First-principles data

With PET-OMat-S (machine-learned potential), we obtain for ZnPbSSe (P4/mmm) a c44 of 19.21 GPa, a Voigt-Reuss-Hill Poisson ratio ν_VRH of 0.287, a polycrystalline longitudinal sound velocity of 3.708 km s⁻¹, an isotropic aggregate V_S of 2.027 km s⁻¹ and an elastic Debye temperature θ_D of 233.9 K.
With PBEsol, we obtain for HgCd₄Te₅ (Imm2) (+0.5% uniaxial strain along [100]) an average electron effective mass of 0.03 m_0.
Calculations on V₄ZrBa₅O₁₅ (P1) with r2SCAN yield a largest atomic spin magnetic moment of 1.010 μ_B.
Calculations on Al₂PAs (R3m) (+2.4% biaxial strain in the (0001) plane) with PBEsol yield a static dielectric constant of 11.4.
With PBE, we obtain for ScIn2N3 (Cmc21) (+1% uniaxial strain along [001]) a volume per atom of 15.5 Å³/atom.
Calculations on NbAlCr₂Se₆ (R3) (+0.75% biaxial strain in the (0001) plane) with PBEsol yield a N(E) within ~0.2 eV of E_F of 0.315 states/eV per atom, a spin polarisation near the Fermi level of -54.93 %, a largest atomic spin magnetic moment of 2.676 μ_B, an E(ε) − E(0) of 0.849 meV per atom and a mean in-plane stress σ_∥ (positive = tensile) of 0.961 GPa.
With PBE, we obtain for HfW3Mo2N6 (P-3m1) a theoretical band gap E_g of 0.00 eV.
With SevenNet-l3i5+D3(BJ) (machine-learned potential), we obtain for Al₃InO₆ (R3̄) an enthalpy of formation of -2.66 eV atom⁻¹.
With SevenNet-l3i5 (machine-learned potential), we obtain for NbZrHfN₃ (I4mm) (remark: without LO-TO splitting) a maximum zone-center phonon frequency (no LO-TO splitting) of 533 1/cm.
With PBE, we obtain for platinum (Fm3̄m) a c44 of 74.08 GPa, a Voigt-Reuss-Hill Poisson ratio ν_VRH of 0.387, a polycrystalline longitudinal sound velocity of 4.060 km s⁻¹, an isotropic aggregate V_S of 1.743 km s⁻¹ and an elastic Debye temperature θ_D of 234.4 K. When it is measured, the C44 is 77 GPa (fcc), the Poisson's ratio is 0.38 (polycrystal, 295 K), the longitudinal speed of sound is 3.96 km/s (298 K), the transverse speed of sound is 1.76 km/s (polycrystal) and the Debye temperature is 225 K (average value).
Calculations on LaH₂F (P6/mmm) with r2SCAN yield a compression modulus of 58 GPa.
Calculations on L12 Ni₃Ti with PBEsol yield a compression modulus of 214 GPa.